First-principles data

[rVV10] C4H10F4GeS2 (P21/c), at 6 GPa (remark: without LO-TO splitting): highest zone-center phonon = 3140 cm-1
[DFT (LDA)] Sn8TeS7 (Cm): calculated smallest direct gap = 0.966 eV
[DFT-PBEsol] CaZr4N5 (I4/m): formation energy = -1.82 eV/atom
[DFT-PBEsol] InGa2NAs2 (Imm2): formation energy = -0.10 eV/atom
[mBJ] BaCaMnO4 (Fmm2): calculated band gap = 1.45 eV
[r2SCAN+rVV10] WSTe (P63mc): formation energy = -0.46 eV/atom
[DFT-r2SCAN] Hf3Ni4 (I4/mmm): density of states within about 0.2 eV of the Fermi level = 0.886 states/eV per atom
[DFT-r2SCAN] TiPtSi2 (Pmmm), -2% uniaxial strain along [010]: longest distance from Ti to its first shell of neighbours = 2.842 Å, mean transverse strain = 1.091 %
[TASK] Zr2GeSb3 (P-4m2): calculated band gap = 0.00 eV
[rMS-RPBEl] Ta2Mn (I4/mmm): density of states within about 0.2 eV of the Fermi level = 0.368 states/eV per atom, mean Fermi velocity = 6.497 10⁵ m/s
[DFT-PBEsol] Mg5Ni6Al (Immm): bulk modulus = 104 GPa
[DFT-r2SCAN] Co2FeAl4 (I4mm): bulk modulus = 127 GPa
[mBJ] Sn4Si3Ge (P3m1): calculated smallest direct gap = 0.585 eV
[r2SCAN+D3(BJ)] C16H11IO (P1): volume = 10.9 Å³/atom
[MACE-MPA-0 (machine-learned potential)] Ti6PdPt (Pm-3): longitudinal speed of sound in a polycrystal = 5.681 km/s, transverse speed of sound in a polycrystal = 2.779 km/s, elastic Debye temperature = 368.7 K
[DFT-HSE06] Ru3Ni3Ge2Si2 (Cm), -1% biaxial strain in the (010) plane: calculated band gap = 0.00 eV
[DFT-PBEsol] YO (Fm-3m): bulk modulus = 157 GPa
[rVV10] C2H9N5S7 (P-1) (remark: doubtful): hole mass (harmonic mean over directions) = 2.767 m_e
[DFT-HSE06] LuGaO3 (Pm-3m): electron effective mass = 0.47 m_e
[DFT-PBEsol] Lu2GeSe (R-3m): formation energy = -1.31 eV/atom
[MACE-MPA-0 (machine-learned potential)] Hf4MoN3 (P63/mmc): volume = 13.5 Å³/atom
[DFT-PBEsol] RuNi6Cu (P4/mmm): lowest optical phonon at the zone centre (negative if imaginary) = 149.6 cm⁻¹
[DFT-r2SCAN] Zr2Mo3WO16 (P1), +0.5% biaxial strain in the (001) plane: electron effective mass = 1.83 m_e
[DFT-r2SCAN] SrAlGeH (P3m1), +2% biaxial strain in the (10-10) plane, other dimensions held: calculated smallest direct gap = 1.446 eV
[RPA@r2SCAN] Pd2AgCu2In (P3m1) (remark: doubtful: it includes the strain energy of another functional's geometry): formation energy = -0.23 eV/atom
[PBEsol+SOC] Ti2ScN (R-3m): density of states within about 0.2 eV of the Fermi level = 1.163 states/eV per atom
[Stillinger-Weber (force field)] Cd5Hg3S8 (P3m1), +1.6% biaxial strain in the (11-20) plane, other dimensions held: energy relative to the unstrained cell = 5.907 meV/atom, mean in-plane stress, positive in tension = 2.312 GPa
[HSE12s] Mg4SSe2Te (C222): calculated band gap = 3.22 eV
[DFT-r2SCAN] Sc4RhAu2Ga (R-3m): density of states within about 0.2 eV of the Fermi level = 0.600 states/eV per atom, shear modulus (Hill average) = 38.50 GPa, Young's modulus (Hill average) = 103.8 GPa, elastic constant C11 = 169.0 GPa, elastic constant C12 = 95.17 GPa, elastic constant C13 = 74.44 GPa
[HSEsol] tetradymite-type Sb2SeTe2 (R-3m), -1% biaxial strain in the (11-20) plane: calculated smallest direct gap = 0.161 eV [lab value: unstrained Sb2SeTe2 (R-3m): band gap 0.34 eV (296 K, optical transmission)]
[DFT-r2SCAN] Ba2TlPCl2 (P-6m2), -2.25% uniaxial strain along [1-100]: energy relative to the unstrained cell = 1.799 meV/atom, uniaxial stress, positive in tension = -0.662 GPa
[MACE-MPA-0 (machine-learned potential)] Ta8Ru3Cu (P4/mmm): shear modulus (Hill average) = 65.23 GPa, Young's modulus (Hill average) = 179.4 GPa, elastic constant C11 = 311.7 GPa, elastic constant C12 = 215.8 GPa, elastic constant C13 = 204.4 GPa, elastic constant C33 = 291.4 GPa